{"formula": "InAlN2", "sg": "P3m1", "case": "P3m1 order with 50% unlike pairs", "xc": "DFT-PBE", "volume per atom [Å3/atom]": 13.3}
{"formula": "BC2N", "sg": "P2221", "case": "-2.4% biaxial strain in the (010) plane, other dimensions held", "xc": "rev-vdW-DF2", "remark": "doubtful: it includes the strain energy of another functional's geometry", "E_strained − E_unstrained [meV per atom]": 32.65}
{"formula": "TaRu", "sg": "P4/mmm", "case": "started as P4/mmm", "xc": "DFT-PBE", "N(E) within ~0.2 eV of EF [states/eV per atom]": 1.008, "mean carrier speed at the Fermi energy [10⁵ m/s]": 4.797}
{"formula": "In2GaAl2P5", "sg": "R3m", "case": "+3.6% uniaxial strain along [1-100]", "xc": "DFT-r2SCAN", "lattice parameter a [angstrom]": 4.086, "unit-cell edge length c [angstrom]": 48.64, "theoretical density [g/cm^3]": 3.686, "average nearest-neighbor distance ⟨dNN⟩ [angstrom]": 2.403, "minimum distance from Al to its nearest neighbors [angstrom]": 2.357, "longest Al bond length in the first coordination shell [angstrom]": 2.463}
{"formula": "ordered Ta0.5Nb0.5P", "sg": "Imm2", "case": "+3% biaxial strain in the (100) plane, other dimensions held", "xc": "WC", "E_strained − E_unstrained [meV per atom]": 37.71, "⟨σ∥⟩ (tension positive) [GPa]": 12.10}
{"formula": "Sr2CaO3", "sg": "P-3m1", "case": "-1.2% biaxial strain in the (0001) plane", "xc": "SevenNet-0 (machine-learned potential)", "E_strained − E_unstrained [meV per atom]": 2.629, "⟨σ∥⟩ (tension positive) [GPa]": -2.155}
{"formula": "CdCl2", "sg": "Pnnm", "xc": "DFT (LDA)", "bulk modulus B [GPa]": 50}
{"formula": "Zn2SiO4", "sg": "I-42d", "case": "+4.5% shear strain between [110] and [001]", "xc": "MACE-MPA-0+D3(BJ) (machine-learned potential)", "E_strained − E_unstrained [meV per atom]": 4.725, "tangential stress [GPa]": 2.895}
{"formula": "GaN", "xc": "PBEsol+D3(BJ)", "volume per atom [Å3/atom]": 11.3, "experiment": "volume 11.52 Å³/atom (diffraction)"}
{"formula": "anti-NiAs-type NbN", "case": "started as NiAs type", "xc": "DFT (LDA)", "remark": "doubtful: it includes the strain energy of another functional's geometry", "total energy with respect to the P63/mmc structure [meV per atom]": 138.9}
{"formula": "Co3Pt2Ni3", "sg": "P4mm", "xc": "EAM (force field)", "bulk modulus B [GPa]": 201}
{"formula": "ordered AlAs0.5Sb0.5", "sg": "R3m", "xc": "DFT-PBEsol", "calculated minimum direct band gap [eV]": 0.555}
{"formula": "Ti2CN", "sg": "R-3m", "case": "+1.5% uniaxial strain along [1-100]", "xc": "DFT-PBE", "lattice parameter a [angstrom]": 3.065, "unit-cell edge length c [angstrom]": 14.86, "theoretical density [g/cm^3]": 5.064, "average nearest-neighbor distance ⟨dNN⟩ [angstrom]": 2.145, "minimum distance from N to its nearest neighbors [angstrom]": 2.152, "longest N bond length in the first coordination shell [angstrom]": 2.175}
{"formula": "BiRuFe2O6", "sg": "R3", "xc": "DFT (LDA)", "remark": "doubtful", "magnetic moment per atom [μ_B/atom]": 0.10}
{"formula": "ordered Si0.5Ge0.5", "sg": "P21/m", "case": "-1% biaxial strain in the (001) plane", "xc": "GFN1-xTB (tight binding)", "volume per atom [Å3/atom]": 22.8}
{"formula": "GeC", "sg": "Imm2", "xc": "rev-vdW-DF2", "N(E) within ~0.2 eV of EF [states/eV per atom]": 0.054}
{"formula": "Sb2AlP3", "sg": "P3m1", "xc": "DFT-PBEsol", "N(E) within ~0.2 eV of EF [states/eV per atom]": 0.192}
{"formula": "Ga5InN6", "sg": "P4/mmm", "case": "on the lattice of Sc5InN6", "xc": "DFT-PBE", "calculated VBM–CBM gap [eV]": 0.00}
{"formula": "MoCo2", "sg": "Fd-3m", "case": "-2.4% biaxial strain in the (001) plane", "xc": "DFT-PBEsol", "theoretical density [g/cm^3]": 10.41, "average nearest-neighbor distance ⟨dNN⟩ [angstrom]": 2.392, "minimum distance from Co to its nearest neighbors [angstrom]": 2.258, "longest Co bond length in the first coordination shell [angstrom]": 2.312, "out-of-plane strain normal to (001) [%]": 2.214}
{"formula": "In5Bi3", "sg": "I4/mcm", "case": "-3% uniaxial strain along [110]", "xc": "DFT (LDA)", "remark": "doubtful", "E_strained − E_unstrained [meV per atom]": 3.599}
{"formula": "Ca3HfCAs2", "sg": "P-6m2", "xc": "DFT-PBE", "theoretical density [g/cm^3]": 4.493, "average nearest-neighbor distance ⟨dNN⟩ [angstrom]": 2.631, "lattice parameter a [angstrom]": 4.178, "unit-cell edge length c [angstrom]": 11.26, "Hf-site bond length averaged over the 3 nearest neighbours [angstrom]": 2.412}
{"formula": "TiCoCu2", "sg": "P4mm", "xc": "DFT-PBE", "Fermi-level density of states [states/eV per atom]": 0.470}
{"formula": "Ge3HfO8", "sg": "Immm", "xc": "HSE06@PBE", "calculated minimum direct band gap [eV]": 3.377}
{"formula": "CuAl3", "sg": "P4/mmm", "xc": "PBE+D3(BJ)", "volume per atom [Å3/atom]": 14.4}